DFT results

Compound, Space group, System, Functional, Remark, Result, expt.
CrMnPt6, No. 123, "(110) biaxial strain, ε = -1%", r2SCAN meta-GGA, doubtful, strain-induced change in total energy 3.260 meV/atom, -
Cu2ZnY2S5, No. 8, -, WC, -, calculated energy band gap 1.34 eV, -
Sr2AlNbO6, Fm-3m, -3% biaxial strain in the (001) plane, HSE06 hybrid DFT, doubtful, harmonic mean of the directional hole effective masses 1.116 m₀, -
Fr2PtF6, Fm-3m, on the lattice of Fr2NiF6, MN12-SX, -, calculated energy band gap 5.40 eV, -
TiNi3, No. 139, -, DFT (PBEsol), -, electronic density of states near the Fermi level (within about 0.2 eV) 0.789 states/eV per atom; mean magnitude of the group velocity on the Fermi surface 2.185 10⁵ m/s; E − E(P63/mmc) 64.68 meV/atom, -
Hf3Cu2AgS8, R-3m, -, HSE06 hybrid DFT, -, calculated energy band gap 0.00 eV, -
bcc Tl, -, -, DFT (PBEsol), -, bulk elastic modulus 37 GPa, Tl (P63/mmc): bulk modulus = 35.9 GPa (300 K)
TaAg8, No. 139, -, TM, -, electronic density of states near the Fermi level (within about 0.2 eV) 0.407 states/eV per atom, -
CoGaAl2, Cmcm, -, PET-OMat-S (machine-learned potential), -, bulk elastic modulus 103 GPa, -
Pt2Ir3Al5, P4/mmm, -, HSE06 hybrid DFT, doubtful: it includes the strain energy of another functional's geometry, ΔEf -1.15 eV per atom, -
ordered LaAgAl0.5In0.5Ga2, No. 25, -, MACE-MPA-0 (machine-learned potential), without LO-TO splitting, top zone-centre optical mode 252 cm-1, -
YTiAu6, No. 25, -, SevenNet-l3i5 (machine-learned potential), -, isotropic shear modulus μ (Hill approximation) 19.93 GPa; Young's modulus (Voigt–Reuss–Hill average) 56.46 GPa; νH 0.416; polycrystalline P-wave velocity 3.102 km s⁻¹; polycrystalline shear wave velocity 1.175 km s⁻¹; Debye characteristic temperature from elastic data 148.8 K, -
HfWSi2C4, No. 156, "P3m1-ordered, unlike-pair fraction 10%", LAK, -, electronic density of states near the Fermi level (within about 0.4 eV) 0.243 states/eV per atom, -
CdTa2Mo, No. 123, using the CdZr2Mo cell parameters, DFT (PBEsol), -, electronic density of states near the Fermi level (within about 0.2 eV) 0.480 states/eV per atom, -
SrCaV2O7, No. 5, -, r2SCAN meta-GGA, -, harmonic mean of the directional hole effective masses 3.175 m₀; isotropic shear modulus μ (Hill approximation) 26.99 GPa; Young's modulus (Voigt–Reuss–Hill average) 71.73 GPa; νH 0.329; polycrystalline P-wave velocity 5.635 km s⁻¹, -
PbCdSn2Se4, No. 10, -, r2SCAN meta-GGA, -, atomic volume 26.8 Å³ per atom, -
Cd3SnSe2Te2, No. 160, -, r2SCAN meta-GGA, -, ΔEf -0.47 eV per atom, -
Rh2Cd3, No. 164, -, LAK, -, electronic density of states near the Fermi level (within about 0.2 eV) 0.323 states/eV per atom, -
MgNiSn2O6, No. 146, "spin-polarized, FM", TASK, -, largest local magnetic moment (spin contribution) 1.712 μ_B, -
CaV2O6, No. 12, "(001) biaxial strain, ε = -2.4%", HSE06 hybrid DFT, -, calculated Eg^dir 4.644 eV; strain-induced change in total energy 5.407 meV/atom; direction-averaged in-plane stress σip (positive for tension) -2.092 GPa, -
SiSb4Se7, P-3m1, -, rVV10, -, elastic stiffness c44 27.25 GPa; νH 0.244, -
C10F8, No. 14, under an applied pressure of 1.5 GPa, rVV10, -, atomic volume 11.0 Å³ per atom, "C10F8 (P21/c) at ambient pressure: volume = 11.76 Å³/atom (100 K, diffraction)"
ZrTiIr, No. 74, "(001) biaxial strain, ε = +1%", r2SCAN meta-GGA, -, electronic density of states near the Fermi level (within about 0.2 eV) 0.704 states/eV per atom; strain-induced change in total energy 2.513 meV/atom; direction-averaged in-plane stress σip (positive for tension) 2.507 GPa, -
SrZnO2, No. 166, -, vdW-DF2, -, elastic stiffness c13 43.55 GPa; elastic stiffness c33 175.5 GPa; elastic stiffness c44 6.72 GPa; νH 0.374, -
Ba3GeO5, P-43m, -, r2SCAN meta-GGA, doubtful, harmonic mean of the directional hole effective masses 1.078 m₀, -
Cd4Mg3S2Se5, No. 160, -, HSE06 hybrid DFT, -, calculated energy band gap 0.92 eV, -
Co3Cu7, No. 12, -, r2SCAN meta-GGA, -, electronic density of states near the Fermi level (within about 0.2 eV) 0.551 states/eV per atom; spin polarisation near the Fermi level -51.19 %; largest local magnetic moment (spin contribution) 1.853 μ_B, -
ordered HfPtSe3.5Te0.5, No. 156, -, HSE06 hybrid DFT, doubtful: so small a gap may close between the k-points, calculated energy band gap 0.09 eV, -
Ga2O3, No. 61, -, HSE06 hybrid DFT, -, calculated Eg^dir 4.500 eV, "Ga2O3 (β, C2/m): smallest direct gap = 4.9 eV (ARPES)"
Ca5MnSe6, No. 12, -, MACE-MPA-0 (machine-learned potential), -, atomic volume 25.6 Å³ per atom, -
CoTa2Ge2, No. 12, -, MACE-MPA-0 (machine-learned potential), -, lowest optical phonon frequency at Γ (imaginary shown as negative) 66.32 cm-1, -
CsCl-type SrTe, No. 221, under an applied pressure of 3 GPa, M06-SX, -, photon energy at which the absorption coefficient reaches 10 μm⁻¹ 2.515 eV; reflectance R at λ = 589 nm 23.98 %; real refractive index (589 nm) 2.919; optical constant k at λ = 589 nm 0.029; real refractive index (193 nm) 2.108; optical constant k at λ = 193 nm 2.376, SrTe (Fm-3m) at ambient pressure: refractive index = 2.408 (at 589 nm)